DFT results

Y3Ni2 (C2/m) by DFT (r2SCAN) → site magnetic moment (max.) 0.07 μ_B, saturation magnetic polarisation Js 0.04 T, spin polarization ratio at the Fermi energy (absolute value) 19 %, energy gain of the FM state over the most stable alternative spin configuration 11.3 meV per magnetic atom
λ-manganese dioxide, compare: structure by RPBE → RPBE equilibrium volume 11.54 A^3/atom, ΔEf (RPBE) -1.515 eV/atom, highest RPBE on-site magnetic moment 2.56 μ_B [measured: MnO2 (P42/mnm): volume 9.25 Å³/atom (diffraction); MnO2 (phase not stated): formation enthalpy -520 kJ/mol (298 K)]
Ca2Ge2ICl5 (R-3m) by r²SCAN+rVV10 → E_form -1.83 eV/atom
Zr2NH (P3m1) by DFT (r2SCAN) → E_form -1.29 eV/atom
Na3AuTe2 (R-3c) by DFT (r2SCAN) → computed band gap Eg 2.35 eV
rocksalt nickel(II) oxide by r²SCANh → mean atomic volume 9.0 A^3/atom [measured: volume 9.11 Å³/atom (diffraction)]
Ca2La2BeN4 (I4/mmm) by DFT (r2SCAN) → D_calc 4.71 g/cm3, energy above the lowest-energy combination of other phases 21 meV/atom, energy of cohesion 5.18 eV/atom
CdI2-type tin(IV) selenide by r²SCAN+rVV10 → D_calc 5.82 g/cm3, energy above the lowest-energy combination of other phases -67 meV/atom, energy of cohesion 3.40 eV/atom [measured: density 6.01 g/cm³ (trigonal), cohesive energy 3.03 eV per atom (heats of formation)]
KNaO (P4/nmm) by r²SCAN+rVV10 → D_calc 2.72 g/cm3, energy above the lowest-energy combination of other phases -5 meV/atom, energy of cohesion 2.94 eV/atom
Ba2BiTaO6 (R-3), compare: mixture by RPBE → DFT-RPBE band gap energy Eg 2.69 eV [measured: Ba2BiTaO6 (R-3): band gap 3.2 eV (film, 40 nm, optical absorption)]
KCaBiI6 (P312) by vdW-DF-cx → total magnetic moment per atom 0.00 μ_B/atom
LiCrMo2O8 (P2) by r²SCAN+U → site magnetic moment (max.) 2.34 μ_B, saturation magnetic polarisation Js 0.00 T, energy gain of the FM state over the most stable alternative spin configuration -4 meV per magnetic atom [measured: LiCrMo2O8 (P-1): ordered moment 2.3 μB (for Cr, low-temperature neutron diffraction)]